| formula | symmetry | case | experiment | theory | V/N [Å3/atom] |
|---|---|---|---|---|---|
| monoclinic Zn₃SeS₂ | Cc, No. 9 | - | - | r2SCAN | 20.6 |
| tetragonal TiRhAg₂Al₈ | P422, No. 89 | - | - | PET-OMat-S (machine-learned potential) | 17.5 |
| MgCd4Te2S3 | Cm | - | - | BEEF-vdW | 29.9 |
| tetragonal Ba₂CaGaO | P4/mmm, No. 123 | - | - | HSE06 | 29.1 |
| GaAl3P2Bi2 | R3m | +1.5% biaxial strain in the (0001) plane | - | r2SCAN+SOC | 26.5 |
| tetragonal CsMg₄PAs₂ | P4/mmm, No. 123 | - | - | MACE-MPA-0 (machine-learned potential) | 26.9 |
| CdAlF6 | R-3 | - | - | r2SCAN+SOC | 12.5 |
| tetragonal RuCu₄Al₅ | P4/m, No. 83 | - | - | HSE06 | 13.1 |
| pyrochlore lutetium titanate | Fd3̄m, No. 227 | -0.5% biaxial strain parallel to (001) | - | PBEsol | 11.2 |
| BaCu2TiS3Se | P1 | - | - | r2SCAN+D3(BJ)-ATM | 23.1 |
| rhombohedral lanthanum oxide | R3̄c, No. 167 | - | La2O3 (Ia-3): volume 18.62 Å³/atom (diffraction) | r2SCAN | 17.6 |
| LaCo2Ge2 | I4/mmm | - | - | SevenNet-l3i5 (machine-learned potential) | 17.3 |